compound & space group & system & functional & remark & ε$_s$ & experiment \\
\hline
Pb$_2$O$_3$ & No. 14 & +3% uniaxial deformation along [100], cell otherwise fixed & DFT (PBEsol) & doubtful & 31.5 & unstrained Pb2O3 (P21/c): static permittivity 15 (powder, 300 K, dielectric measurement) \\
MgGeN$_2$ & No. 8 & - & DFT (PBEsol) & - & 9.6 & - \\